Computed values

At the MACE-MPA-0 (machine-learned potential) level, the tantalum niobium tungsten carbide TaNb2WC4 (Pmm2, #25) shows a volume of 11.3 Å³/atom.

According to PBEsol, GeSiO4 (Cmmm, #65) (biaxially strained by +3% in the (001) plane) has a lowest optical phonon at the zone centre (negative if imaginary) of 189.4 cm⁻¹ and a mean electronic relative permittivity of 3.962.

According to PBE, NbWHf2O8 (Immm) (on the lattice of NbWTi2O8) has a density of states within about 0.4 eV of the Fermi level of 0.444 states/eV per atom.

According to PBEsol, LaYO3 (P3m1) (+2% biaxial strain in the (0001) plane) has a lattice constant a of 3.855 Å, a lattice constant c of 5.770 Å, a density of 6.167 g/cm³, a mean distance to the nearest neighbour of 2.313 Å, a shortest distance from La to its first shell of neighbours of 2.353 Å and a longest distance from La to its first shell of neighbours of 2.595 Å.

According to PBEsol, the zirconium molybdenum silicide Zr3Mo3Si2 (R32, #155) has a volume of 16.6 Å³/atom.

At the PBEsol level, the manganese nickel fluoride MnNiF4 (Cmmm, #65) shows a formation energy of -1.98 eV/atom.

According to PBEsol, HfZr2SiO8 (C222) has a mean electron effective mass of 0.87 m_e.

According to SevenNet-l3i5 (machine-learned potential), V2TaMoO8 (Cmmm) (-1.5% uniaxial strain along [100]) has a volume of 11.4 Å³/atom.

At the r²SCAN level, the hafnium molybdenum nitride HfMo3N4 (P2/m, #10) (+2.25% [001]/[010] shear strain) shows a density of states within about 0.2 eV of the Fermi level of 0.425 states/eV per atom, an energy relative to the unstrained cell of 3.990 meV/atom and a shear stress of 5.425 GPa.

At the r²SCAN level, TaNb4N5 (Cm) (-3% biaxial strain in the (001) plane) shows a lattice constant a of 12.22 Å, a lattice constant b of 2.862 Å, a lattice constant c of 5.977 Å, a density of 9.932 g/cm³, a mean distance to the nearest neighbour of 2.168 Å and a shortest distance from Nb to its first shell of neighbours of 2.168 Å.

At the PBEsol level, a sheet of PbSnS2 (+0.75% biaxial strain in its plane) shows a hole mass (harmonic mean over directions) of 0.429 m_e.

According to revTPSS, Ta3RuC2 (P63/mmc) has a density of states within about 0.4 eV of the Fermi level of 0.512 states/eV per atom.

At the HSE06 level, the magnesium zinc oxide MgZn2O3 (P3m1, #156) shows a computed smallest direct gap of 2.966 eV. In experiments on MgZn2O3 (alloy, P63mc), the band gap is 3.99 eV (film, optical transmission).

At the PBEsol level, GaBP2 (R3m, #160) (biaxially strained by -1.5% in the (0001) plane) shows an energy relative to the unstrained cell of 5.707 meV/atom and a mean in-plane stress, positive in tension of -3.932 GPa.

According to PBEsol, Cd2HgTe3 (Imm2) (remark: doubtful: the gap is so narrow that the bands may be crossed or inverted) has a computed band gap of 0.02 eV.

At the PBEsol level, the scandium aluminum nitride Sc2AlN3 (P-3m1, #164) (under uniaxial strain of +1.6% in the [0001] direction, other dimensions fixed) shows an energy relative to the unstrained cell of 3.739 meV/atom and a uniaxial stress, positive in tension of 7.576 GPa.